1. Zr3MoN5 (Cm): r²SCAN formation energy per atom -1.48 eV per atom
2. Sn2Ge (R3m, rhombohedral): r²SCAN atomic volume 30.9 A^3/atom
3. Y2Zn2Se5 (P-4m2, tetragonal): PET-MAD, harmonic, on a structure that the potential relaxed and DFT didn't frequency of the softest zone-centre optic mode with a machine-learning interatomic potential (negative when imaginary) 52 1/cm, ω_max(Γ) (MLIP, no LO-TO splitting) 238 1/cm, lowest vibrational wavenumber among modes that double the unit cell (machine-learned force field, negative when imaginary) 28 1/cm, largest imaginary phonon frequency from a machine-learning potential (given as negative, 0 if none) 0 1/cm, highest phonon frequency from a machine-learned interatomic potential 242 1/cm, mean phonon frequency ⟨ω⟩ (MLIP) 147 1/cm
4. Al2Si2O7 (C2/m, monoclinic): DD-r2SCANH energy by which the lowest direct gap exceeds the band gap with the DD-r2SCANH functional 0.00 eV
5. BiSc3F6 (Cmcm, orthorhombic): r2SCAN+rVV10 (remark: the magnetic order is undecided) magnetization M 0.00 Bohr magnetons per atom
6. CGT (CrGeTe3) (Fdd2, orthorhombic): r2SCAN+rVV10 atomic volume 28.1 A^3/atom [experiment: CrGeTe3 (R-3): volume = 27.36 Å³/atom (270 K, diffraction)]
7. K2Pt (P63/mmc, hexagonal): r2SCAN+rVV10 atomic volume 28.7 A^3/atom
8. MgNi2Pd5 (P4/mmm), (113) surface: r²SCAN electron work function 4.48 eV
9. Sr2MgAlN3 (P21): r²SCAN magnetization M 0.00 Bohr magnetons per atom
10. Ruddlesden-Popper Ba2SnO4 (I4/mmm): r²SCAN density ρ 6.60 g cm⁻³, decomposition energy (negative if stable) -30 meV per atom, energy of cohesion 5.28 eV per atom [experiment: Ba2SnO4 (I4/mmm): density = 6.4 g/cm³ (nanostructure, experimental, nanocrystalline powder, hydrostatic in toluene)]
11. ScV2Pd4Sb4 (I-42m), (102) surface: r²SCAN electron work function 4.49 eV
12. MnVO3 (Pnma, orthorhombic): r2SCAN+U atomic volume 12.2 A^3/atom
13. NiPdF4 (I41/a, tetragonal): r2SCAN+U theoretical lowest direct bandgap 2.07 eV
14. MgFeMoO4 (Imm2, orthorhombic): HSE06 atomic volume 10.9 A^3/atom
15. Ti3Cu2Al (Fd-3m, cubic): r²SCAN theoretical energy gap 0.00 eV
16. Mn2Ni3Ga (P-3m1, trigonal), (20-21) surface: r²SCAN surface formation energy 1.58 J m-2
17. Mo3Cr (Pm-3n, cubic): r²SCAN largest local moment 1.44 μ_B, μ0M 0.00 T, modulus of the electron spin polarization P(EF) 0.00 %, FM stabilisation energy against the most favourable competing order -16.6 meV per magnetic atom
18. Fe2AlIrO6 (Pnnm, orthorhombic): HSE06 theoretical lowest direct bandgap 1.81 eV
19. LiCa2CuSeS2 (R3m): r²SCAN atomic volume 19.9 A^3/atom
20. Mn4NiRhGaSi (Pmm2, orthorhombic): r²SCAN formation energy per atom -0.39 eV per atom
21. GdIBr (R3m, rhombohedral): r2SCAN+rVV10 (remark: the magnetic order is undecided) FM stabilisation energy against the most favourable competing order 0.0 meV per magnetic atom
22. La6Gd2O11 (P-3m1): r²SCAN atomic volume 17.2 A^3/atom
23. Rh40Be19Si21 (P4/mmm): r²SCAN atomic volume 11.6 A^3/atom
24. MgSc3GeN5 (Cmc21, orthorhombic): r²SCAN density ρ 4.44 g cm⁻³, decomposition energy (negative if stable) 84 meV per atom, energy of cohesion 5.68 eV per atom